First-principles data

Crystal	Space group	System	Theory	Remark	Result	experimental value
Janus SnSSe	-	isolated sheet, 3 layers	PET-OMAD-S+D3(BJ) (machine-learned potential)	-	cleavage energy 0.57 J m⁻²	-
CrI2Cl	-	sheet	DFT (PBE)	-	CBM depth below vacuum 4.65 eV	-
W₂Mo₂S₅Se₃	Pm	-	GFN1-xTB (tight binding)	-	volume 18.0 Å³ per atom	-
AlGa₂B₃N₆	Cm	(010) slab, 12.9 Å film	DFT-LDA	doubtful: the cells may differ in a second way, such as a distortion that only some of them made, so their differences needn't come from the stated change	calculated band gap 1.75 eV	-
ScInO₃	R32	neutral Cu at an interstitial site, 40-atom cell, from the pure elements	PET-OMat-S (machine-learned potential)	-	defect formation energy 3.19 eV	-
MgNb₂O₅	Cmcm	(001) slab, 4.9 Å film	DFT (PBE)	-	CBM depth below vacuum 4.02 eV	-
Ga4GeS8	C2/m	-	DFT (PBEsol)	doubtful: it relaxed to a cell whose proportions differ from the given one's by over 8%	volume 20.6 Å³ per atom	-
monoclinic ZrO₂	-	neutral Zr monovacancy, 24-atom cell, O-rich	SevenNet-0 (machine-learned potential)	-	defect formation energy 5.61 eV	-
TiNiSi₂	Pmn2₁	(100) slab, 7.6 Å film	RPBE	-	workfunction 4.17 eV	-
Li₂HfWO₆	R3	Pd-for-Li substitution (3-fold site), 1 in 8	AM05	-	total spin moment per cell 1 μ_B; maximum spin magnetic moment on a single atom 0.748 μ_B	-
GeSb₂SeTe₃	R3m	-	DFT (PBE)	doubtful: the gap is so narrow that the bands may be inverted	hole effective mass (harmonic mean over directions) 0.074 m_e	-
ordered Si₀.₅Ge₀.₁₂₅Sn₀.₃₇₅	R3m	-	DFT-LDA	-	average DOS within approximately ±0.4 eV of the Fermi level 0.042 states/eV per atom; GH 45.83 GPa; VRH Young's modulus 112.7 GPa; elastic tensor component C11 134.9 GPa; elastic tensor component C12 38.76 GPa; elastic tensor component C13 32.19 GPa	-
ordered Mg₀.₂₅Zn₀.₇₅O	P3m1	-	DFT (PBEsol)	-	a-axis length 3.251 angstrom; lattice constant c 10.37 angstrom	-
Cr3Si-type Mo₃Pt	-	neutral Mo monovacancy, 32-atom cell	DFT (PBEsol)	-	mean radial displacement of the defect's first coordination shell (positive outward) -0.049 angstrom; maximum host-atom displacement Δr_max 0.121 angstrom	-
HfSnO₄	P-42₁m	-	SevenNet-l3i5 (machine-learned potential)	-	E_form -2.56 eV per atom	-
ordered InSe₀.₅S₀.₅	C2/m	isolated sheet, 1 layer	PBE+D3(BJ)	-	mean nearest-neighbour distance 2.592 angstrom; distance between the outermost atomic planes 3.612 angstrom; a-axis length 3.980 angstrom; lattice parameter b 11.05 angstrom	-
LuNi₂B₂C	I4/mmm	(100) slab, 6.9 Å film	DFT (PBEsol)	-	average DOS within approximately ±0.2 eV of the Fermi level 0.511 states/eV per atom	-
ScZr₂CN₂	P3m1	-	PET-MAD-S 1.6 (machine-learned potential)	-	E_form -1.71 eV per atom	-
PtCrSb₂	P-3m1	(10-10) slab, 7.1 Å film	DFT (PBEsol)	-	mean nearest-neighbour distance 2.681 angstrom; geometric slab thickness excluding atomic radii 5.770 angstrom; shortest interatomic distance 2.662 angstrom	-
AgGaO₂	P3m1	(11-20) slab, 7.7 Å film	MACE-MPA-0 (machine-learned potential)	-	surface energy σ -0.22 J m⁻²	-
ZrMo₂ Laves phase	-	Ni-for-Mo substitution, 1 in 16	DFT (PBEsol)	-	average DOS within approximately ±0.4 eV of the Fermi level 0.768 states/eV per atom	-
Cu₃SbSe₄	I-42m	-	DFT (r2SCAN)	-	average DOS within approximately ±0.2 eV of the Fermi level 0.258 states/eV per atom	-
orthorhombic GeS	Pnma	sheet, 2 layers	rev-vdW-DF2	-	calculated minimum direct band gap 1.407 eV	bulk GeS (Pnma): smallest direct gap 1.6 eV (single crystal, room-temperature absorption)
ordered Cd₀.₇₅Zn₀.₂₅Se	P3m1	As-for-Se substitution (site 1 of 4), 6.25% As	DFT (PBEsol)	-	a-axis length 4.187 angstrom; lattice constant c 13.96 angstrom; average distance from the dopant site to its 4 nearest neighbors 2.571 angstrom; change in average atomic volume -0.277 %	-